First-principles data

Formula  Space group  Case  Functional  Remark  Result  experiment
GaInSc$_{2}$O$_{6}$  R3, No. 146  -  MACE-MPA-0 (machine-learned potential)  -  lowest zone-centre optic mode frequency (negative when imaginary) 143.1 cm⁻¹  -
MoWNb$_{2}$S$_{6}$Se$_{2}$  -  free-standing 2D crystal  MS2  -  electron work function 6.06 eV  -
Ga$_{2}$PAs  P3m1, No. 156  +3% biaxial strain in the (0001) plane, other dimensions held  PBE0@PBE  -  calculated bandgap energy 1.84 eV  unstrained Ga2PAs (alloy, F-43m): band gap 2.0 eV (300 K)
Cu2InScO4  P-31m  -  PBE+U  -  electron effective mass 0.55 m₀  -
Ti$_{5}$SiN$_{8}$  I$\bar{4}$, No. 82  +1% uniaxial strain along [100]  DFT-PBE  doubtful: the differences between the cells may be largely numerical noise or rounding  average nearest-neighbor distance ⟨d$_{NN}$⟩ 1.859 Å  -
SnTiS$_{4}$  P3m1, No. 156  -1.5% uniaxial strain along [11-20]  PBE+D3(BJ)  -  ⟨ε$_{⊥}$⟩ 0.328 %  -
SnCu$_{4}$N$_{4}$  P$\bar{4}$3m, No. 215  -  DFT (r2SCAN)  -  DOS near E$_{F}$ (about ±0.2 eV) 0.689 states/eV per atom  -
rutile SnO$_{2}$  P4$_{2}$/mnm, No. 136  +0.5% biaxial strain in the (001) plane  DFT (LDA)  -  electron effective mass 0.16 m₀  unstrained SnO2 (P42/mnm): electron mass 0.3 m_e (density-of-states)
TiCo2Al2  I4mm  +2% uniaxial strain along [100], other dimensions held  DFT-PBEsol  -  DOS near E$_{F}$ (about ±0.2 eV) 0.766 states/eV per atom; strain energy per atom 4.020 meV atom⁻¹; tension-positive uniaxial stress 5.220 GPa  -
Hf3ZrSe8  Amm2  -  DFT-PBEsol  -  volume 23.0 Å^3/atom  -
AuInO  P4/mmm, No. 123  -  DFT (r2SCAN)  doubtful: it relaxed to a cell whose proportions differ from the given one's by over 8%  volume 17.7 Å^3/atom  -
CoCs$_{3}$Br$_{5}$  I4/mcm, No. 140  +2% biaxial strain in the (001) plane, other dimensions held  DFT (LDA)  -  largest atomic spin magnetic moment 2.400 μB; strain energy per atom 2.861 meV atom⁻¹; average of the two in-plane principal stresses (tension taken as positive) 0.623 GPa  -
GaB2Al3N6  P31m  -  PBEsol+D3(BJ)  -  calculated bandgap energy 3.88 eV  -
Zn$_{3}$N$_{2}$O$_{8}$  P2$_{1}$/c, No. 14  -  MACE-MPA-0 (machine-learned potential)  -  polycrystalline shear modulus in the Voigt-Reuss-Hill approximation 30.64 GPa; Young's modulus (Voigt–Reuss–Hill average) 81.81 GPa  -
PbMnCu$_{2}$S$_{4}$  I$\bar{4}$2m, No. 121  -  DFT-PBE  doubtful: it includes the strain energy of another functional's geometry  ΔE$_{f}$ -0.35 eV/atom  -
cubic SnBaO$_{3}$  Pm$\bar{3}$m, No. 221  +3% biaxial strain in the (111) plane  DFT-PBE  -  volume 15.3 Å^3/atom  unstrained SnBaO3 (Pm-3m): volume 13.87 Å³/atom (diffraction)